monoclinic PtSeS [P2₁/c, #14] by MACE-MPA-0 (machine-learned potential) (remark: doubtful: it relaxed to a cell whose proportions differ from the given one's by over 8%) -> volume per atom 25 A^3/atom
monoclinic ZrTiSn₃Se₁₀ [Cm, #8] by r2SCAN+D3(BJ) -> volume per atom 25 A^3/atom
monoclinic In₂Ga₂As₂BiSb [Pm, #6] by PBEsol -> volume per atom 29 A^3/atom
tetragonal Sr₂Pb₃ [P4/mbm, #127] by PBE -> volume per atom 36 A^3/atom [lab value: volume 34.18 Å³/atom (293 K, diffraction)]
Hf3Ti3Mo2N4 [C2] by PET-OMAD-S (machine-learned potential) -> volume per atom 13 A^3/atom
orthorhombic TiHfZrNbO₈ [Pmmm, #47] by PBEsol -> volume per atom 12 A^3/atom
orthorhombic ZnAl₂P₂I₂ [Fmm2, #42] by PET-MAD-S 1.6+D3(BJ) (machine-learned potential) -> volume per atom 27 A^3/atom
rhombohedral Ca₂Pt₃O₈ [R3̄m, #166] by LDA -> volume per atom 13 A^3/atom [lab value: volume 13.13 Å³/atom (diffraction)]
monoclinic Li₂CoTiO₄ [C2/m, #12] by rigid-ion Morse (force field) -> volume per atom 9 A^3/atom
monoclinic TiIrSi₂ [P2₁/m, #11] by r2SCAN -> volume per atom 14 A^3/atom
rutile-type SiO₂ by r2SCAN -> volume per atom 8 A^3/atom [lab value: volume 7.77 Å³/atom (diffraction)]
orthorhombic GaAl₄P₃As₂ [Imm2, #44] by PBE -> volume per atom 22 A^3/atom
monoclinic PtPdNi₂Si₄ [Pm, #6] by PBEsol -> volume per atom 13 A^3/atom
rhombohedral GaAlO₃ [R3, #146] by LDA -> volume per atom 9 A^3/atom
trigonal B₂NP [P3m1, #156] by MACE-MPA-0 (machine-learned potential) -> volume per atom 9 A^3/atom
orthorhombic CdHgTe₂ [Pmc2₁, #26] by SevenNet-0 (machine-learned potential) -> volume per atom 37 A^3/atom